{"formula": "Ca2Sb", "sg": "I4/mmm", "xc": "PET-OMAD-S (machine-learned potential)", "remark": "without LO-TO splitting", "highest zone-center phonon frequency [cm⁻¹]": 224}
{"formula": "CoTi3", "sg": "P4/mmm", "xc": "PET-OMat-S (machine-learned potential)", "remark": "without LO-TO splitting", "highest zone-center phonon frequency [cm⁻¹]": 272}
{"formula": "zinc-blende HgSe", "xc": "PBEsol", "remark": "without LO-TO splitting", "highest zone-center phonon frequency [cm⁻¹]": 125, "observed": "highest zone-centre phonon 133 cm⁻¹ (90 K, Raman scattering)"}
{"formula": "CaRh2P2", "sg": "I4/mmm", "xc": "PET-OMAD-S (machine-learned potential)", "remark": "without LO-TO splitting", "highest zone-center phonon frequency [cm⁻¹]": 439}